Computed values

| crystal | symmetry | functional | calculated Eg [eV] | experimental value |
|---|---|---|---|---|
| Cu2ZnGeSe4 | I-4 | r²SCAN+rVV10 | 0.3 | band gap = 1.38 eV (powder, diffuse reflectance) |